Q: What does MACE-MPA-0 (machine-learned potential) give for Al₃PSbAs (space group #25) (m/n superlattice, m = 1, n = 1)?
A: The ΔE_f is -0.4 eV/atom.

Q: What does PBE give for cubic perovskite LAO?
A: The V/N is 11 Å³/atom.
Measurements on LaAlO3 (Pm-3m) find a volume of 11.08 Å³/atom (diffraction).

Task: estimate the PBE result for AlGaN2 (space group Pmn21) (2 + 2 superlattice).
Answer: average distance between Ga and its 4 nearest neighbours 1.968 Å

Task: estimate the PBE result for FeRuCo2Ni2 (space group Pm) (1 + 1 superlattice).
Answer: V/N 12 Å³/atom

Q: What does LDA give for Pd (space group Fm-3m) (remark: doubtful)?
A: The density of states within about 0.4 eV of the Fermi energy is 1.697 states/eV per atom.

Task: estimate the PBEsol result for PdPt₃Ge₄ (space group #6).
Answer: ΔE_f -0.5 eV/atom

Q: What does PBE give for stannite copper manganese tin selenide (space group #121)?
A: The V/N is 24 Å³/atom.

Q: What does PBE give for Ni₂BaAs₂ (space group #12)?
A: The ΔE_f is -0.7 eV/atom.

Task: estimate the PBEsol result for In2Ga2P2SbAs (space group P3m1) (1 + 1 superlattice).
Answer: V/N 25 Å³/atom

Q: What does GLLB-SC give for ordered GaP₀.₅Sb₀.₂₅As₀.₂₅ (space group #8) (m/n superlattice, m = 1, n = 1)?
A: The hole effective mass (harmonic mean over directions) is 0.172 m_0.

Q: What does HSE06 give for an ultrathin sheet of cadmium(II) fluoride (bilayer, one layer rotated by 180°, F directly above Cd) (remark: doubtful)?
A: The EA is 4.7 eV.

Q: What does PBE give for SbAsFeGaO₆ (space group #146) (m/n superlattice, m = 1, n = 1) (remark: not the ground state)?
A: The ΔE_f is -1.3 eV/atom.

Q: What does PET-OMat-S (machine-learned potential) give for Cu₄Ni₂IrCo (space group #6) (m/n superlattice, m = 1, n = 1)?
A: The K_0 is 170 GPa.

Q: What does r2SCAN+rVV10 give for an ultrathin sheet of GeBi₂SeTe₃ (bilayer, one layer rotated by 180°, Se directly above Bi) (remark: doubtful)?
A: The ionisation energy is 4.1 eV.

Q: What does AM05 give for InSc₂N₃ (space group #156)?
A: The CBM effective mass is 0.28 m_0.

Q: What does PBEsol give for RhPd (space group #164) (m/n superlattice, m = 3, n = 3)?
A: The density of states within about 0.4 eV of the Fermi energy is 1.493 states/eV per atom, the polarization-averaged intraband plasma energy is 6.926 eV, the ab-plane unscreened plasma frequency is 7.359 eV, the Drude plasma frequency for light polarized along c is 5.966 eV, the direction-averaged ρλ is 5.026 10⁻¹⁶ Ω m² and the ρλ figure of merit for basal-plane transport is 4.340 10⁻¹⁶ Ω m².